First-principles data

HSE06+D3 predicts that TlAlSe2 (I-4m2, No. 119) has a calculated minimum direct band gap of 2.45 eV and a crystal density of 6.49 g/cc.
hybrid DFT (HSE06) gives ReTeSe (F-43m, No. 216) a calculated minimum direct band gap of 1.12 eV.
hybrid DFT (HSE06) predicts that Ca3Be2F10 (P-1, No. 2) has a calculated minimum direct band gap of 9.43 eV.
hybrid DFT (HSE06) predicts that PbP2O7 (R-3, No. 148) has a calculated minimum direct band gap of 4.46 eV.
hybrid DFT (HSE06) predicts that Rb2SeCl6 (Fm-3m, No. 225) has a calculated minimum direct band gap of 3.40 eV.
hybrid DFT (HSE06) predicts that ZnO (P42/mnm) has a calculated minimum direct band gap of 2.51 eV, a crystal density of 5.41 g/cc and a decomposition energy ΔE_d (compound minus competing phases) of 24 meV per atom. In the lab, ZnO (P63mc) shows a band gap of 3.4 eV (0 K). In the lab, ZnO (zincite, P63mc) shows a density of 5.67 g/cm³.
hybrid DFT (HSE06) gives RbCaAs (P4/nmm, No. 129) a calculated minimum direct band gap of 2.32 eV.
DFT (PBEsol) gives BaGeSi3O9 (P-6c2, No. 188) a calculated minimum direct band gap of 4.38 eV.
hybrid DFT (HSE06) gives ZnBeO2 (Pna2_1, No. 33) a calculated minimum direct band gap of 4.82 eV.
hybrid DFT (HSE06) predicts that gamma-LaB3O6 has a calculated minimum direct band gap of 7.36 eV.
hybrid DFT (HSE06) gives HgIn2S4 (Pmm2) a calculated minimum direct band gap of 1.41 eV. Measurements on HgIn2S4 (Fd-3m) find a smallest direct gap of 1.75 eV (optical reflection).
hybrid DFT (HSE06) predicts that Bi2HgTiO6 (R3, No. 146) has a calculated minimum direct band gap of 3.40 eV.
DFT (r2SCAN) predicts that SrGaSiH (P3m1, No. 156) has a calculated minimum direct band gap of 1.46 eV.
hybrid DFT (HSE06) predicts that NaBaI3 (R-3) has a calculated minimum direct band gap of 4.97 eV.
hybrid DFT (HSE06) gives Na4SiO4 (C2/c) a calculated minimum direct band gap of 5.01 eV.
hybrid DFT (HSE06) predicts that Tl2TeI6 (P2_1/c, No. 14) has a calculated minimum direct band gap of 2.16 eV. Measurements on it find an optical gap of 1.47 eV (optical).
hybrid DFT (HSE06) predicts that GaAlPS (P-3m1) has a calculated minimum direct band gap of 2.12 eV.
r²SCAN+rVV10 gives HgZnO2 (P4_2/mmc, No. 131) a calculated minimum direct band gap of 1.11 eV.
hybrid DFT (HSE06) gives NaLiMgS2 (P3m1, No. 156) a calculated minimum direct band gap of 3.95 eV, a crystal density of 2.01 g/cc and a decomposition energy ΔE_d (compound minus competing phases) of -17 meV per atom.
r²SCAN+rVV10 predicts that SrO2 (I4/mmm, No. 139) has a calculated minimum direct band gap of 3.41 eV.
hybrid DFT (HSE06) predicts that CaZn2N2 (P-3m1, No. 164) has a calculated minimum direct band gap of 1.89 eV. In the lab, it shows a band gap of 1.98 eV (trigonal, isostructural to CaMg2N2, ceramic, 10 K, photoluminescence).
DFT (r2SCAN) predicts that KBr (P4_2/mmc, No. 131) has a calculated minimum direct band gap of 4.19 eV. In experiments on KBr (Fm-3m), the band gap is 7.4 eV.
hybrid DFT (HSE06) gives A-type La2O3 a calculated minimum direct band gap of 5.42 eV. As measured, La2O3 (C-form, Ia-3) has an optical gap of 5.6 eV (film, onset of strong absorption, UV absorption edge).
hybrid DFT (HSE06) gives Th2N2Te (P-3m1, No. 164) a calculated minimum direct band gap of 1.62 eV.
hybrid DFT (HSE06) predicts that Lu2Te3 (Fddd) has a calculated minimum direct band gap of 1.11 eV.
hybrid DFT (HSE06) gives rock-salt CaSe (Fm-3m) a calculated minimum direct band gap of 4.03 eV and a calculated energy gap including spin-orbit interaction of 2.85 eV. Experiment gives CaSe (Fm-3m) a smallest direct gap of 4.9 eV (at an unstated temperature) and a band gap of 3.85 eV (NaCl type, single crystal, 2 K, indirect, X conduction band to Γ valence band).
hybrid DFT (HSE06) predicts that CoIrCl6 (F222, No. 22) has a calculated minimum direct band gap of 2.60 eV.
hybrid DFT (HSE06) predicts that UWO6 (P-1) has a calculated minimum direct band gap of 3.41 eV.
hybrid DFT (HSE06) predicts that Cs2CdS2 (Ibam, No. 72) has a calculated minimum direct band gap of 3.44 eV.
r²SCAN+rVV10 gives ilmenite-type MgSnO3 (R-3) a calculated minimum direct band gap of 3.74 eV.
hybrid DFT (HSE06) predicts that CaSeO4 (I4_1/a, No. 88) has a calculated minimum direct band gap of 5.83 eV.
hybrid DFT (HSE06) predicts that beta-GaSe (P63/mmc) has a calculated minimum direct band gap of 1.88 eV. In the lab, it shows a smallest direct gap of 1.97 eV (powder, diffuse reflectance).